How well do first-principles methods describe NaAs4O6Br (Pnma)?

Volume: calculated: r2SCAN+rVV10 16.29 Å³/atom | measured: 16.65 Å³/atom (diffraction)